First-principles data

formula  symmetry  case  theory  theoretical bandgap [eV]  measured
HfSSe  Cm  sheet, 1 layer  r²SCAN+D3(BJ)  1.21  -
MgTa2O6  P42/mnm  (001) surface, 4.6 Å film  PBEsol  1.53  MgTa2O6 (P42/mnm): optical gap 4.28 eV (at an unstated temperature, from the absorption edge in transmission, on a single crystal)
rutile TiO2  P42/mnm  (101) surface, 12.5 Å film  r2SCAN  2.31  bulk TiO2 (rutile, P42/mnm): band gap 3.0 eV (bulk)
WS2 (tungsten disulfide)  P63/mmc  two-dimensional crystal, thickness of 3 layers  HSE06@PBE  1.63  WS2 (P63/mmc): optical gap 2.01 eV (nanostructure, 1 layer, photoluminescence)